As measured, Pb3(PO4)2 (C2/c) has a volume of 13.72 Å³/atom (diffraction). We ran HSE on Pb3(PO4)2 [No. 15] and found that its mean atomic volume is 15.8 Å^3/atom.
We ran r²SCAN on Ir2ZrSi [Pnma] and found that its calculated density is 13.45 g/cm³, its decomposition energy (negative if stable) is 45 meV/atom, its cohesive energy is 7.13 eV/atom and its DOS at the Fermi level is 0.54 per eV per atom.
When bromine incorporated on the oxygen sublattice (Br_O) in Te6O11Cl2 [No. 63] is calculated with the study of a defect in DD-RSH-CAM (with r2SCAN+rVV10's lattice and size correction), the donor level below the CBM (DD-RSH-CAM) is 2.26 eV, the DD-RSH-CAM acceptor transition level of the defect relative to the valence band maximum is 2.84 eV and the depth of the deepest CTL from the closest band edge (DD-RSH-CAM functional) is 2.26 eV.
When MgSb2O6 [P-31m] is calculated with a hybrid's calculation of manganese's light (HSE06 ΔSCF on r2SCAN+U's structure, scaled to measurement), the photon energy of Mn(II) emission is 2.209 eV.
When the (11-22) face of LuSiB [No. 187] is calculated with r²SCAN, the surface energy per unit area is 1.58 J m-2.
We ran GGA-PBEsol on Hf5BN4 [No. 87] and found that its G is 179 GPa and its elastic modulus (E) is 436 GPa.
We ran r²SCAN on Ag2TeS3 [No. 9] and found that its calculated density is 5.14 g/cm³, its decomposition energy (negative if stable) is -15 meV/atom and its cohesive energy is 2.90 eV/atom.
When orthorhombic MnFeP [Pnma] is calculated with r²SCAN, the net magnetic moment μ is 1.33 μB/atom.
When MgHg7Zn24Se32 [No. 8] is calculated with HSEsol, the net magnetic moment μ is 0.00 μB/atom.
In experiments on AgGaTe2 (I-42d), the formation enthalpy is -140.2 kJ/mol. We ran r2SCAN+rVV10 on chalcopyrite AgGaTe2 (non-spin-polarized) and found that its heat of formation is -0.30 eV/atom.
We ran r²SCAN on Li6Cu8ZnMo12O48 [No. 1] and found that its calculated density is 4.60 g/cm³, its decomposition energy (negative if stable) is 0 meV/atom and its cohesive energy is 5.15 eV/atom.
When α-Ga4GeO8 [No. 12] is calculated with r²SCAN, the elongation of the Wulff shape is 1.04, the equilibrium morphology flatness is 1.337, the Wulff area fraction of the main facet family is 37 %, the weighted surface energy of the Wulff shape is 1.20 J m-2, the energy of formation of a 5 nm nanocrystal is -1.914 eV/atom and the Wadell sphericity of the Wulff polyhedron is 0.89.
When BiZn8Ga15Ge8N32 [No. 82] is calculated with r2SCANh, the heat of formation is -0.43 eV/atom.
When Sc2SiO5 [No. 15] is calculated with r²SCAN, the heat of formation is -3.57 eV/atom.
When Ti3GaC4 [No. 221] is calculated with r²SCAN, the bulk modulus B is 238 GPa.
When CaHf2N3 [No. 62] is calculated with r²SCAN, the calculated density is 9.91 g/cm³, the decomposition energy (negative if stable) is 85 meV/atom, the cohesive energy is 6.64 eV/atom and the DOS at the Fermi level is 0.16 per eV per atom.
When MnFeCo2 [No. 123] (face: (0 0 1)) is calculated with r²SCAN (remark: 33% if the elements aren't told apart), the Wulff area fraction of the main facet family is 22 %.
We ran HSE on LuBi3O6 [R-3] and found that its theoretical smallest direct gap is 3.58 eV and its theoretical band gap with SOC is 3.17 eV.
We ran r²SCAN on Cs2SnF6 [No. 164] and found that its bulk modulus B is 25 GPa.
When Ca2Rh3Si [No. 166] is calculated with r²SCAN, the bulk modulus B is 129 GPa.
We ran r2SCAN+rVV10 on the (001) face of Cd2Sn2As3P [No. 5] (remark: about 0.4 eV more on a face of like energy) and found that its semilocal EA is 4.39 eV and its E_vac − E_VBM (semilocal DFT) is 4.70 eV.
When KCrV2O7 [No. 13] is calculated with r2SCAN+U, the mean atomic volume is 12.0 Å^3/atom.
When Ca3Ga2Ge4O14 [No. 5] is calculated with r²SCAN, the net magnetic moment μ is 0.00 μB/atom.
When an aluminum interstitial defect (Al_i) in Zr4N5 [No. 12] is calculated with r²SCAN (remark: with one Zr atom pushed out of its site), the insertion voltage for a single Al atom is 0.16 V and the excess volume of the cell with one added Al atom over the pristine cell is -5.3 Å3.